Simulation summary

When Ir2USi2 (P4/nmm) is measured, the ordered moment is 0.1 μB (for U, neutron diffraction). Calculations on Ir$_{2}$USi$_{2}$ [P4/nmm] with r2SCAN meta-GGA (remark: not the ground state) yield a DOS near E$_{F}$ (about ±0.2 eV) of 0.656 states/eV per atom, a spin polarization near E$_{F}$ of 34.59 % and a maximum local spin moment of 2.126 Bohr magnetons.

Calculations on the (010) surface of CaNiAl [Pbcm] (7.5 Å film) with DFT-LDA yield a DOS near E$_{F}$ (about ±0.2 eV) of 0.446 states/eV per atom.

With DFT (PBEsol), we obtain for the (001) surface of MoNi2 [I4/mmm] (16.1 Å film) a DOS near E$_{F}$ (about ±0.2 eV) of 1.063 states/eV per atom.

Calculations on the AgPd$_{4}$ (10$\bar{1}$1) surface [R$\bar{3}$m] (4.8 Å film) with BEEF-vdW (remark: doubtful) yield a DOS near E$_{F}$ (about ±0.2 eV) of 1.721 states/eV per atom.

Calculations on the (110) surface of IrPdCuGa [F-43m] (8.4 Å film) with DFT (PBEsol) yield a DOS near E$_{F}$ (about ±0.2 eV) of 0.578 states/eV per atom.

With r2SCAN meta-GGA, we obtain for the (100) surface of V2Co2Au [P4/mbm] (10.2 Å film) a DOS near E$_{F}$ (about ±0.2 eV) of 1.272 states/eV per atom.

With DFT (PBEsol), we obtain for the CuNi (100) surface [Pnma] (7.0 Å film) a DOS near E$_{F}$ (about ±0.2 eV) of 1.246 states/eV per atom, a spin polarization near E$_{F}$ of -65.37 % and a maximum local spin moment of 0.590 Bohr magnetons.

With DFT (PBEsol), we obtain for the MoW (010) surface [Cmme] (4.5 Å film) a DOS near E$_{F}$ (about ±0.2 eV) of 1.060 states/eV per atom.

Calculations on the UAsS (100) surface [I4/mmm] (5.7 Å film) with DFT (PBEsol) yield a DOS near E$_{F}$ (about ±0.2 eV) of 2.023 states/eV per atom, a spin polarization near E$_{F}$ of 78.33 % and a maximum local spin moment of 1.669 Bohr magnetons.

Calculations on the Ga$_{3}$Co$_{4}$Ta (100) surface [I4/mmm] (4.1 Å film) with r2SCAN meta-GGA yield a DOS near E$_{F}$ (about ±0.2 eV) of 0.565 states/eV per atom, a spin polarization near E$_{F}$ of -62.98 % and a maximum local spin moment of 1.411 Bohr magnetons.

With SOGGA, we obtain for the AlHf$_{2}$N (11$\bar{2}$0) surface [R$\bar{3}$m] (9.5 Å film) a DOS near E$_{F}$ (about ±0.2 eV) of 0.426 states/eV per atom.

Calculations on the AlRhHf (100) surface [Pnma] (12.6 Å film) with HSE06 hybrid DFT yield a DOS near E$_{F}$ (about ±0.2 eV) of 0.337 states/eV per atom.